CdAs2 (I4122) (+1.6% biaxial strain in the (100) plane, other dimensions held) was studied in HLE17 (remark: doubtful), where its reciprocal of the direction-averaged inverse hole effective mass equals 0.293 m_e. Experimentally, unstrained CdAs2 (I4122) has a hole mass of 0.094 m_e (along c, cyclotron resonance).
Within TASK, cubic HgCaKSb (P4̄3m) (remark: doubtful) is found to have a reciprocal of the direction-averaged inverse hole effective mass of 0.423 m_e.
orthorhombic SnAsSe (Pnna) was studied in rev-vdW-DF2, where its reciprocal of the direction-averaged inverse hole effective mass equals 0.516 m_e.
KNaBeGeBr6 (R3) (on the lattice of KNaBeGeCl6) was studied in PBEsol (remark: doubtful), where its reciprocal of the direction-averaged inverse hole effective mass equals 1.850 m_e.
tetragonal Cd₂STe (I4̄2d) was studied in PBEsol, where its reciprocal of the direction-averaged inverse hole effective mass equals 0.196 m_e.
Within SG4, monoclinic Ba₂Mg₂PBiO (Cm) (remark: doubtful) is found to have a reciprocal of the direction-averaged inverse hole effective mass of 0.296 m_e.
Within PBEsol+D3(BJ), Ca4SbBr5 (C2/m) (+3% uniaxial strain along [010]) is found to have a reciprocal of the direction-averaged inverse hole effective mass of 0.606 m_e.
Within WC, hexagonal UO₃ (P6/mmm) is found to have a reciprocal of the direction-averaged inverse hole effective mass of 0.815 m_e.
Within PBEsol, CaBAsO5 (P3121) (on the lattice of CaBPO5) (remark: doubtful) is found to have a reciprocal of the direction-averaged inverse hole effective mass of 1.361 m_e.
orthorhombic ZnSr₃O₄ (Amm2) was studied in PBEsol (remark: doubtful), where its reciprocal of the direction-averaged inverse hole effective mass equals 3.379 m_e.
Within r2SCAN+D3(BJ), rhombohedral BiCuSeTe (R3̄m) is found to have a reciprocal of the direction-averaged inverse hole effective mass of 0.388 m_e.
triclinic C₁₄H₄S₁₂ (P1̄) was studied in rVV10 (remark: doubtful), where its reciprocal of the direction-averaged inverse hole effective mass equals 1.405 m_e.
Within GFN1-xTB (tight binding), orthorhombic AgCuMgI₄ (Aem2) is found to have a reciprocal of the direction-averaged inverse hole effective mass of 0.942 m_e, a shear modulus (VRH average) of 8.27 GPa, a modulus of elasticity (Hill average) of 21.13 GPa, an ω_max(Γ) of the simulation cell of 267.5 cm^-1, an energy relative to the ordered I4̄ structure of 4.403 meV per atom and a Poisson's ratio (Voigt–Reuss–Hill average) of 0.277.
Within r2SCAN+D4, In3AlP3As (P3m1) (-0.75% biaxial strain in the (0001) plane) is found to have a reciprocal of the direction-averaged inverse hole effective mass of 0.229 m_e, an energy difference ΔE with respect to the unstrained lattice of 1.408 meV per atom and a direction-averaged in-plane stress σ_ip (positive for tension) of -1.186 GPa.
Ag2SbInTe4 (C2) (on the lattice of Ag2SbGaTe4) was studied in PBEsol (remark: doubtful), where its reciprocal of the direction-averaged inverse hole effective mass equals 0.579 m_e.
Within r2SCAN, monoclinic ZrCuPO₅ (C2/c) (remark: doubtful) is found to have a reciprocal of the direction-averaged inverse hole effective mass of 6.123 m_e.
Au2CdGeS4 (Pmn21) (-0.8% biaxial strain in the (100) plane) was studied in r2SCAN (remark: doubtful), where its reciprocal of the direction-averaged inverse hole effective mass equals 0.777 m_e.
Within r2SCAN, trigonal Zn₅CdSe₂Te₄ (P3m1) is found to have a reciprocal of the direction-averaged inverse hole effective mass of 0.343 m_e.
Within LDA, monoclinic C₂H₆O₆ (P2₁/c) (3 GPa) is found to have a reciprocal of the direction-averaged inverse hole effective mass of 1.638 m_e.
R-Nb₂O₅ was studied in TASK, where its reciprocal of the direction-averaged inverse hole effective mass equals 1.982 m_e.
Within r2SCAN+D3(BJ)-ATM, cubic Na₃AsS₄ (I4̄3m) is found to have a reciprocal of the direction-averaged inverse hole effective mass of 0.956 m_e.
orthorhombic-I HfO₂ (Pbca) ([001], [010] shear strain component = +3%) was studied in PBEsol, where its reciprocal of the direction-averaged inverse hole effective mass equals 2.120 m_e, its energy difference ΔE with respect to the unstrained lattice equals 4.196 meV per atom and its shear stress τ equals 4.081 GPa.
Within PBEsol, monoclinic BiScO₃ (Cc) (+1.5% uniaxial deformation along [001]) (remark: doubtful) is found to have a reciprocal of the direction-averaged inverse hole effective mass of 1.905 m_e.
Within BEEF-vdW, trigonal Sn₂CaTe₃ (P3̄m1) (biaxial ε_∥ = +1%, (0001) plane) is found to have a reciprocal of the direction-averaged inverse hole effective mass of 0.164 m_e, an energy difference ΔE with respect to the unstrained lattice of 1.188 meV per atom and a direction-averaged in-plane stress σ_ip (positive for tension) of 0.554 GPa.
Within r2SCAN, CaGeSe2 (Fd-3m) is found to have a reciprocal of the direction-averaged inverse hole effective mass of 0.987 m_e and a median of the energy distribution of optical transitions of 4.205 eV.
rhombohedral AlTiO₃ (R3m) was studied in r2SCAN (remark: doubtful), where its reciprocal of the direction-averaged inverse hole effective mass equals 5.265 m_e.
trigonal FeCdRbCsH₆ (P3m1) (at the lattice parameters of CsRbMgFeH₆) was studied in rSCAN (remark: doubtful), where its reciprocal of the direction-averaged inverse hole effective mass equals 6.410 m_e.
Within GFN1-xTB (tight binding), trigonal GeSi₅ (P3̄m1) is found to have a reciprocal of the direction-averaged inverse hole effective mass of 0.236 m_e.
Within PBEsol+D3, K2NiF4-type Ca₂GeO₄ (ε_biax = +1.5% in the (100) plane, all other strains zero) is found to have a reciprocal of the direction-averaged inverse hole effective mass of 1.256 m_e.
Within GLLB-SC, orthorhombic Al₃N₂As (Cmc2₁) (ε_biax = +2.25% in the (001) plane, all other strains zero) is found to have a reciprocal of the direction-averaged inverse hole effective mass of 1.099 m_e.
trigonal Mg₆Cd₂S₅Te₃ (P3m1) was studied in r2SCAN, where its reciprocal of the direction-averaged inverse hole effective mass equals 0.384 m_e.
Within r2SCAN+D3(BJ), thiourea (CH₄N₂S) (Pnma) (-1.2% uniaxial deformation along [001]) (remark: doubtful) is found to have a reciprocal of the direction-averaged inverse hole effective mass of 1.220 m_e.